Calculated properties

compound; symmetry; case; theory; remark; result; lab value
Fe3Ni2 (001); C2/m, #12; film thickness 16.5 Å; WC; -; net moment 1.88 μB/atom; -
HfZrO4; Pmmn; (010) surface, 5.4 Å film; LAK; -; electron affinity 2.03 eV; -
TlBiSeTe (11-20); R3m, #160; film thickness 6.5 Å; HSEsol; doubtful: the step to a band edge, which was taken from another method's bands, may not hold here; electron affinity 4.16 eV; -
Ta3TiC4; Pm-3m, #221; -; rev-vdW-DF2; -; density of states within about 0.4 eV of the Fermi level 0.310 states/eV per atom; -
MoSSe; P-3m1, #164; -; optB88-vdW; -; volume 20.0 Å³/atom; -
Ga3AlAs4 (010); Cm, #8; film thickness 8.2 Å; HSE06@PBE; -; ionization energy 5.44 eV; -
cadmium tin diarsenide (11-20); R-3m, #166; film thickness 7.9 Å; rSCAN; -; density of states within about 0.2 eV of the Fermi level 0.440 states/eV per atom; -
Ca2HfZrS6; R3, #146; As substituting for S (AsS) (site 2 of 2), 1-in-18 replacement; PBE0@PBE; -; "computed gap between filled and empty levels 1.696 eV; net spin moment of the cell 1 μB; largest spin moment on one atom 0.250 μB"; -
ZnI2O6; P3, #143; -; HSE06@PBE; -; computed band gap 4.27 eV; ZnI2O6 (P21): band gap = 3.9 eV (powder, optical absorption edge)
Cd2Sn2AsP3; C2, #5; In substituting for Cd (InCd), 1-in-8 replacement; r2SCAN meta-GGA; doubtful; substitution energy 0.49 eV; -
SnO2; P42/nmc; -; DFT (PBE); -; "lattice constant a 3.593 Å; lattice constant c 5.532 Å; density 7.009 g/cm³; mean distance to the nearest neighbour 2.045 Å; shortest distance between two atoms 2.045 Å"; SnO2 (cassiterite, P42/mnm): density = 6.95 g/cm³ (single crystal)
MgZn2O3 (11-20); P3m1, #156; film thickness 6.4 Å; rigid-ion Morse (force field); -; surface energy 1.28 J/m2; -
rock-salt SnSe; Fm-3m; (110) surface, 10.6 Å film; r2SCAN meta-GGA; -; work function 4.09 eV; SnSe (Pnma): work function = 3.9 eV
NaLiTa2O6; R3, #146; -; HSE06@PBE; -; computed band gap 5.21 eV; -
β-gallium mononitride; -; -; PET-MAD-S 1.6 (machine-learned potential); -; volume 11.4 Å³/atom; GaN (P63mc): volume = 11.52 Å³/atom (diffraction)
PdSeS; P21/c, #14; -; DFT (PBEsol); -; energy of formation -0.29 eV/atom; -